Simulation summary

According to WC, YBS3 (C2/m, no. 12) (+0.75% (001) biaxial strain) has a calculated band gap E_g of 1.4 eV.
According to HSE06, LiAlSi (F-43m, no. 216) has a calculated band gap E_g of 0.5 eV.
According to AM05, Cd5Se3Te2 (Imm2, no. 44) (+0.8% (010) biaxial strain) has a calculated band gap E_g of 0.4 eV. In the lab, CdSe0.6Te0.4 (hexagonal, P63mc) shows a band gap of 1.55 eV (film, optical absorption).
According to r2SCAN, Rb2AlH5 (P4/mmm, no. 123) (fixed Cs2AlH5 cell) has a calculated band gap E_g of 2.5 eV.
According to HSE06, hafnium titanate (P-42_1m, no. 113) has a calculated band gap E_g of 3.9 eV. In the lab, HfTiO4 (orthorhombic, Pbcn) shows an optical gap of 3.42 eV (film, as deposited, indirect allowed transition, XPS Hf:Ti 0.48:0.52, optical absorption).
According to PBEsol, K4CdAs2 (R-3m, no. 166) has a calculated band gap E_g of 0.7 eV.
According to HSE06, inverse perovskite La3InO has a calculated band gap E_g of 0.0 eV. Experiment gives it a band gap of 0 eV (perovskite, a metal, no gap).
At the TM level, VRhSb (F-43m, no. 216) (under 5 GPa pressure) shows a calculated band gap E_g of 0.0 eV.